Simulation summary

delta-GaSe (space group P63mc), +2% uniaxial strain along [11-20]
functional: SCAN
theoretical E_g^dir: 1.170 eV
measured: GaSe (P63mc): band gap 3.5 eV (film, 1 layer, 77 K, scanning tunnelling spectroscopy)

HfZrO4 (space group P-421m), on the lattice of HfTiO4
functional: LAK
theoretical E_g^dir: 4.743 eV

tetragonal In2Al3PAs4 (space group I-4m2, #119), strained +2.4% in shear between [001] and [100]
functional: HSE06
theoretical E_g^dir: 1.762 eV

tetragonal CsBaP (space group P4/nmm, #129)
functional: r2SCAN+D3(BJ)
theoretical E_g^dir: 1.253 eV

rhombohedral Na2LaO6I (space group R-3, #148), -1% biaxial strain parallel to (11-20)
functional: HSE06
theoretical E_g^dir: 4.676 eV

orthorhombic GeSi2 (space group Imma, #74)
functional: PBEsol
theoretical E_g^dir: 0.836 eV

tetragonal Sr2OTe (space group P4/nmm, #129)
functional: CAM-B3LYP
theoretical E_g^dir: 5.639 eV

rhombohedral Sn3Si11 (space group R3m, #160)
functional: PBE0
theoretical E_g^dir: 1.468 eV